compound  space group  case  measured  method  remark  result
AgCaP  P$\bar{6}$2m, No. 189  -  -  DFT-PBEsol  -  ω$_{max}$(Γ) of the simulation cell 273.1 cm⁻¹
wurtzite magnesium telluride  -  -  a = 4.54, c = 7.395 Å, density = 3.85 g/cm³ (wurtzite)  DFT-PBEsol  -  lattice parameter a 4.559 angstrom; lattice constant c 7.408 angstrom; crystal density 3.784 g/cm³; mean nearest-neighbour distance 2.786 angstrom; shortest interatomic distance d$_{min}$ 2.786 angstrom
fcc elemental rhodium (311) surface  -  3.4 Å thick film  -  DFT-PBE  doubtful: it includes the strain energy of another functional's geometry  surface energy 2.52 J m-2
TiS2  I41/amd  neutral Ti vacancy, 24-atom cell  -  DFT-PBEsol  -  calculated energy separation between the highest filled and lowest empty states 0.000 eV
C  Fd-3m  (110) surface, 13.8 Å film, hydrogen-capped  C (diamond, Fd-3m): band gap = 5.47 eV (undoped)  non-SCC DFTB+LJ (tight binding)  -  calculated band gap 7.84 eV
Hg2Zr2P3Cl3  C2/m  -  -  PBE+D3(BJ)  -  average distance between Hg and its 5 nearest neighbours 2.722 angstrom
wurtzite boron monophosphide (10$\bar{1}$0) surface  -  13.9 Å thick film  -  DFT (r2SCAN)  doubtful: it includes the strain energy of another functional's geometry  surface energy 1.59 J m-2
Al5P3Sb2  R3m  (11-20) surface, 4.1 Å film  -  optB88-vdW  -  calculated band gap 1.96 eV
CoSi$_{4}$W  P4/mmm, No. 123  Mn incorporated on the Co sublattice, substituted fraction x = 1/4  -  SevenNet-0 (machine-learned potential)  -  substitutional energy 0.01 eV
ordered GaSe$_{0.5}$S$_{0.5}$  -  neutral Se vacancy in a sheet, supercell of 36 atoms  -  DFT-PBE  -  thickness between the outermost atoms 4.990 angstrom; average outward displacement of the defect's nearest neighbors -0.274 angstrom; largest atomic shift in the host crystal 0.336 angstrom
r-BN  R3m  sheet, 2 layers  -  rev-vdW-DF2  -  mean nearest-neighbour distance 1.449 angstrom; thickness between the outermost atoms 3.283 angstrom; average layer-to-layer distance 3.281 angstrom
ordered Cd$_{0.5}$Hg$_{0.5}$S  P$\bar{4}$m2, No. 115  -  -  PET-OMAD-S (machine-learned potential)  -  shear modulus (VRH average) 15.78 GPa; Young's modulus (Voigt–Reuss–Hill average) 43.48 GPa; mixing enthalpy with respect to F$\bar{4}$3m HgS and F$\bar{4}$3m CdS 2.903 meV/atom; ν (Hill average) 0.378; v$_{L}$ (polycrystal) 3.583 km s⁻¹; transverse sound velocity v$_{t}$ of the polycrystalline aggregate 1.588 km s⁻¹
Ta2O5  Cmmm  (110) surface, 7.3 Å film  -  DFT-PBEsol  -  IP 6.66 eV
Cd$_{2}$MgSeTe$_{2}$  P3m1, No. 156  -  -  AM05  doubtful: it includes the strain energy of another functional's geometry  E$_{f}$ -0.61 eV per atom
MoS$_{8}$Ti$_{2}$W  P3m1, No. 156  As incorporated on the S sublattice (site 5 of 8), substituted fraction x = 1/24  -  PET-OMAD-S (machine-learned potential)  doubtful: it includes the strain energy of another functional's geometry  substitutional energy 1.64 eV
Hf$_{2}$O$_{8}$TiZr  P2/m, No. 10  -  -  DFT-PBEsol  -  lattice parameter a 4.770 angstrom; length of lattice vector b 3.166 angstrom; lattice constant c 9.553 angstrom; crystal density 7.185 g/cm³; mean nearest-neighbour distance 2.031 angstrom; conventional unit cell angle β 90.22 deg